DFT results

According to rev-vdW-DF2, Si3C2Ge in P3m1 (at 1.5 GPa) has a volume of 13.7 Å³ per atom.

Experimentally, KCr3O8 (C2/m) has a volume of 14.85 Å³/atom (diffraction). According to GGA-PBE, KCr3O8 in C2/m (no spin) has a volume of 15.7 Å³ per atom.

At the PET-OMAD-S (machine-learned potential) level, Hf3SiO8 in C2/m shows a volume of 11.1 Å³ per atom.

According to rev-vdW-DF2, VZr2HfO8 in P3m1 has a volume of 13.4 Å³ per atom.

According to GGA-PBEsol, Sn2Si3GeP8 in Pm has a volume of 22.0 Å³ per atom.

According to PET-OMAD-S (machine-learned potential), Na2KS3 in Amm2 has a volume of 24.7 Å³ per atom.

At the GGA-PBEsol level, AlGa4InP6 in Cm (+1.5% biaxial strain in the (100) plane) shows a volume of 21.4 Å³ per atom.

According to WC, Ta3Al in Pm-3n has a volume of 17.2 Å³ per atom.

At the LDA level, GaScN2 in P3m1 shows a volume of 12.5 Å³ per atom.

In experiments on TiO2 (P42/mnm), the volume is 10.41 Å³/atom (diffraction). According to GGA-PBEsol, rutile (titanium dioxide) has a volume of 10.4 Å³ per atom.

According to r²SCAN, Cd2Hg2S3Se in P3m1 (-1.5% biaxial strain in the (11-20) plane) has a volume of 26.3 Å³ per atom.

At the GGA-PBEsol level, Ge2STe in Cm (-1% biaxial strain in the (001) plane) shows a volume of 22.4 Å³ per atom.

In the lab, SiO2 (P3121) shows a volume of 12.56 Å³/atom (diffraction). According to non-SCC DFTB (tight binding), SiO2 (silica) in Ima2 has a volume of 16.8 Å³ per atom.

According to PET-OMat-S (machine-learned potential), Ge3Hf3N8 in R3 has a volume of 13.6 Å³ per atom.

According to CHGNet 0.3.0 (machine-learned potential), NbVO4 in Pc (+0.8% biaxial strain in the (001) plane) has a volume of 11.7 Å³ per atom.

At the SevenNet-l3i5+D3(BJ) (machine-learned potential) level, GeTiO4 in Cmmm shows a volume of 10.0 Å³ per atom.